Formula; Symmetry; Case; Method; Formation energy [eV/atom]; experiment
C15 ScIr2; Fd-3m; -; r²SCAN; -0.81; formation enthalpy -199 kJ/mol (by direct synthesis calorimetry)
KCuPO4·H2O; P21/c; -; r²SCAN+U; -1.76; -
Sr2Ni3Sn5; Ibam; -; r²SCAN; -0.42; -
Lu3MgCo2; P4/mmm; -; r²SCAN; -0.19; -
rock-salt CsH; Fm-3m; -; r²SCAN; -0.26; formation enthalpy -50 kJ/mol (cubic)
KLi2(OH)3; Cmcm; -; r²SCAN+rVV10; -1.60; -
LaWN3; R3c; -; r²SCAN; -1.22; -
Ru4Al3Ge; Pmmm; -; r²SCAN; -0.63; -
Fe21O23; P1; -; r²SCAN+U; -1.47; -
GaIr2O6; P321; -; r²SCAN; -1.14; -
beta-KBiS2; -; -; r²SCAN; -0.93; -
BaVOF4; Fdd2; -; r²SCAN+U; -3.49; -
Ca3N2; R-3c; -; r²SCAN; -0.94; Ca3N2 (Ia-3): formation enthalpy -436.4 kJ/mol (298 K)
Zn2HfO4; P4322; -; r²SCAN; -2.49; -
Ag2ZnMnO4; P2/m; -; r²SCAN+U; -1.24; -
Sr3Ni2H9; P-3m1; -; r²SCAN; -0.51; -
ThWB4; Cmmm; -; r²SCAN; -0.56; -
Hg2CdTeSe2; Cmc21; -; r²SCAN+rVV10; -0.34; -
ZrMoN2; P4/mmm; spin-restricted; r²SCAN; -1.03; -
α-CuV2O6; -; -; r²SCAN+rVV10; -2.16; -
ZrGe3; Cmcm; -; r²SCAN; -0.37; -
HgZn3Se4; I-42m; -; HSE; -0.73; -
Sr5Mn5O13; P4/m; -; r²SCAN; -2.64; -
PdIn2; Fm-3m; -; r²SCAN; -0.48; -
NaAlTe2; I4/mcm; -; r²SCAN; -0.83; -
Na2W2O7; Cmc21; -; r²SCAN; -2.33; Na2W2O7 (Cmce): formation enthalpy -574.8 kcal/mol (298 K)
RaBrCl; Pnma; -; r²SCAN+rVV10; -2.69; -
CsAlO2; Fd-3m; -; r²SCAN; -2.79; -
Al2SiS; I-42d; -; r²SCAN+rVV10; -0.43; -
alpha-SrCN2; -; -; r²SCAN+rVV10; -1.01; SrCN2 (phase not stated): formation enthalpy -72.5 kcal/mol (298 K)
Ga4Al2O9; P-1; -; r²SCAN; -2.49; -
MnCu5; C2/m; -; r²SCAN; 0.00; -